Simulation summary

PbHgSSe (R3m, No. 160), at 1 GPa / GGA-PBEsol / volume per atom: 23.8 Å³ per atom
Ta2WCo9 (R3m, No. 160), +0.75% uniaxial strain along [11-20] / EAM (force field) / volume per atom: 12.2 Å³ per atom
Si5GeP8 (Pm, No. 6) / r²SCAN / volume per atom: 20.4 Å³ per atom
HfZrO4 (P-4m2, No. 115) / PET-OMat-S (machine-learned potential) / volume per atom: 11.4 Å³ per atom
In3Ga2AlN6 (P3m1, No. 156), +0.5% uniaxial strain along [0001] / GGA-PBEsol / volume per atom: 13.3 Å³ per atom
GaP (R-3m), at 8 GPa / DFT-LDA / volume per atom: 18.2 Å³ per atom; vs measured: GaP (F-43m) at ambient pressure: volume 20.24 Å³/atom (diffraction)
LiBiZr2O6 (P4/mmm, No. 123) / GGA-PBE / volume per atom: 14.1 Å³ per atom
Y3ScNi4Sb4 (P-43m, No. 215) / GGA-PBEsol / volume per atom: 20.0 Å³ per atom
AlAg (P4/mmm) / EAM (force field) / volume per atom: 16.8 Å³ per atom; vs measured: AlAg (R-3m): volume 17.18 Å³/atom (diffraction)
Co5PdNi4 (P3m1), -1.5% biaxial strain in the (0001) plane / SevenNet-0 (machine-learned potential) / volume per atom: 11.2 Å³ per atom
fcc Cu / GFN1-xTB (tight binding) / volume per atom: 14.0 Å³ per atom; vs measured: volume 11.83 Å³/atom (diffraction)
InGaO3 (R-3, No. 148), -2% biaxial strain in the (0001) plane / GGA-PBE / volume per atom: 11.3 Å³ per atom; vs measured: unstrained InGaO3 (P63/mmc): volume 11.42 Å³/atom (diffraction)
In5PAs4 (R3m, No. 160) / GFN1-xTB (tight binding) / volume per atom: 27.8 Å³ per atom
Fe2CoPd (P4/mmm), -2.4% biaxial strain in the (001) plane / GGA-PBE / volume per atom: 12.5 Å³ per atom
TiCo (Pm-3m, No. 221), +1.5% biaxial strain in the (001) plane / GGA-PBEsol / volume per atom: 12.8 Å³ per atom
SrCaSTe (R3m, No. 160), +1% uniaxial strain along [0001] / MACE-MPA-0 (machine-learned potential) / volume per atom: 30.3 Å³ per atom